Calculated properties

PET-OMat-S (machine-learned potential) predicts that orthorhombic Ga4Mo3 (Immm, orthorhombic) has a formation energy from the elements of 0.09 eV atom⁻¹. SevenNet-l3i5 (machine-learned potential) gives hexagonal Ga3Rh2RuSc3 (P-62m, hexagonal) a stiffness matrix element C44 of 20.16 GPa, a Poisson's ratio from the Hill-averaged bulk and shear moduli of 0.423, a longitudinal sound speed in the polycrystalline material of 4.753 km s⁻¹, a speed of sound (shear waves, polycrystal) of 1.734 km s⁻¹ and an elastic-constant Debye temperature TD of 229.8 K. PBEsol gives Co2Ni2Cu3 (Imm2) (-1% uniaxial strain along [001]) a mean atomic volume of 10.7 Å3/atom. HSE06 gives tetragonal Ga2ZnCuAu4 (P4/mmm, tetragonal) a calculated Eg of 0.00 eV. PBEsol gives tetragonal Mn2CaP2 (I4/mmm, tetragonal) (AFM, alternating (110) planes) a density of states within about 0.4 eV of the Fermi energy of 0.869 states/eV per atom, a maximum atom-resolved spin moment of 0.830 μB and an energy relative to the FM-initialized state of 30.52 meV per Mn atom. When Mn2CaP2 (P-3m1) is measured, the ordered moment is 4.2 μB (single crystal, for Mn, 6 K, single-crystal neutron diffraction). MACE-MPA-0 (machine-learned potential) predicts that monoclinic Au4V (C2/m, monoclinic) (+1% equibiaxial strain in (100)) has a mean atomic volume of 17.4 Å3/atom. MACE-MPA-0 (machine-learned potential) gives MoRh2Pt (Pmm2) a mean atomic volume of 14.8 Å3/atom. r2SCAN predicts that Ti2NbPt (Ama2) has a formation energy from the elements of -0.66 eV atom⁻¹.